According to HSE06, TiZrCa$_2$O$_6$ in Amm2, #38 (keeping the Pb$_2$ZrTiO$_6$ lattice) has a calculated E$_g$ of 4.46 eV.

At the PBE level, In$_5$NP$_3$As in Cc, #9 (ordered Cc structure with 42% unlike-atom pairs) shows a calculated E$_g$ of 0.00 eV.

At the r2SCAN level, L12 Pt$_3$Ag in Pm-3m, #221 shows a calculated E$_g$ of 0.00 eV.

At the HSEsol level, Ti$_2$ZrHfO$_8$ in P-4m2, #115 (biaxial ε$_∥$ = -0.8%, (110) plane) shows a calculated E$_g$ of 3.65 eV.

According to PBE, BaTiO$_3$ (BTO) in P6$_3$/mmc, #194 (keeping the BaMnO$_3$ lattice) has a calculated E$_g$ of 1.42 eV. Experiment gives unstrained BaTiO3 (P4mm) a band gap of 3.1 eV (single crystal).

According to PBE, SnSi$_5$ in P3m1, #156 (biaxial ε$_∥$ = +1%, (0001) plane) has a calculated E$_g$ of 0.18 eV.

At the r2SCAN level, wolframite-type ScNbO4 in P2/c shows a calculated E$_g$ of 4.00 eV. In experiments on it, the optical gap is 4.8 eV (from a fit with excitons, not a Tauc plot, at room temperature, by diffuse reflectance, on a powder).

According to LDA, Al$_2$InBP$_4$ in P3m1, #156 (remark: doubtful: the gap is so narrow that the bands may be crossed or inverted) has a calculated E$_g$ of 0.13 eV.

According to HSE06, SrHF (strontium hydride fluoride) in F-43m, #216 has a calculated E$_g$ of 5.90 eV.

At the GFN1-xTB (tight binding) level, HfSi$_2$N$_4$ in Cc, #9 (pressure: 4 GPa) shows a calculated E$_g$ of 1.41 eV.

According to LDA, InB$_7$P$_8$ in Pmm2, #25 (pressure: 6 GPa) has a calculated E$_g$ of 0.00 eV.

According to PBE, Hf$_2$SiC$_3$ in Cm, #8 has a calculated E$_g$ of 0.00 eV.

According to PBE, TiCrN$_2$ in P4/mmm, #123 (under uniaxial strain of -3% in the [001] direction, other dimensions fixed) has a calculated E$_g$ of 0.00 eV.

At the LAK level, Ti$_3$HfSi$_3$Ge in Pm, #6 shows a calculated E$_g$ of 0.00 eV.

According to PBEsol, Al$_2$GaBN$_4$ in Pm, #6 has a calculated E$_g$ of 3.66 eV.

According to WC, an ultrathin sheet of FePTe$_3$ (uniaxial strain of +1% in the sheet plane, transverse to the shortest primitive vector) has a calculated E$_g$ of 0.00 eV.

At the HSE06 level, MoSnS$_4$ in P3m1, #156 shows a calculated E$_g$ of 0.00 eV.

At the PBEsol level, Sn$_4$Cu$_3$Au in C2/m, #12 (+1.5% shear deformation between [010] and [100]) shows a calculated E$_g$ of 0.00 eV.

At the HSE06@PBE level, an ultrathin sheet of GaInSSe (biaxially strained in plane by +0.5%) shows a calculated E$_g$ of 2.16 eV.

According to HSE06@PBE, OsPAs in Pmn2$_1$, #31 has a calculated E$_g$ of 1.32 eV.

According to HSE06+D3(BJ), GaBP$_2$ in P-4m2, #115 (keeping the AlBP$_2$ lattice) has a calculated E$_g$ of 1.12 eV.

According to LDA, AgNaCl$_2$ in R-3m, #166 has a calculated E$_g$ of 2.46 eV.

According to SCAN, LuDyFe4 in F-43m (-2.4% biaxial strain in the (001) plane) has a calculated E$_g$ of 0.00 eV.

At the PBEsol level, Ag$_2$S (silver sulphide) in Cmcm, #63 (biaxial ε$_∥$ = -2.4%, (100) plane) shows a calculated E$_g$ of 0.57 eV. As measured, unstrained Ag2S (α, monoclinic) has a band gap of 1.0 eV (298 K, approximate).